DFT results

## MnP-type IrSi [Pnma], (010) surface, 8.1 Å film
DFT (LDA) results
electron work function: 4.98 eV
measured: IrSi (Pnma): work function 5.08 eV (photoemission in UHV)